Calculated properties

## SnZnS$_{2}$ (space group P$\bar{4}$m2)
DFT-r2SCAN results
volume: 26 Å³ per atom

## GaBP$_{2}$ (space group R3m), under biaxial strain of +3% in the (0001) plane
PET-MAD-S 1.6+D3(BJ) (machine-learned potential) results
volume: 16 Å³ per atom

## Ti$_{2}$AgAl (space group P3m1)
r2SCAN+SOC results
volume: 17 Å³ per atom

## α′-Ag$_{3}$In (space group Pm$\bar{3}$m)
r2SCAN+D3(BJ) results
volume: 18 Å³ per atom
observed: volume = 17.79 Å³/atom (diffraction)

## AlB2-type titanium diboride
DFT-PBEsol results
volume: 8 Å³ per atom
observed: volume = 8.55 Å³/atom (diffraction)

## rock-salt zirconium carbide (space group Fm$\bar{3}$m), pressure: 6 GPa
MACE-MPA-0 (machine-learned potential) results
volume: 13 Å³ per atom
observed: ZrC (Fm-3m) at ambient pressure: volume = 12.98 Å³/atom (298 K, diffraction)

## LiCa (space group P4/mmm)
DFT-PBE results
volume: 31 Å³ per atom

## SnSiO$_{4}$ (space group I$\bar{4}$)
DFT-PBE results
volume: 18 Å³ per atom